With r2SCAN, we obtain for orthorhombic ordered NaBr₀.₅Cl₀.₅ in Cmmm a volume per atom of 33.3 Å^3/atom.

Calculations on orthorhombic TiNi (nitinol) in Pnma with optB88-vdW yield a volume per atom of 13.6 Å^3/atom. In the lab, TiNi (P21/m) shows a volume of 13.73 Å³/atom (diffraction).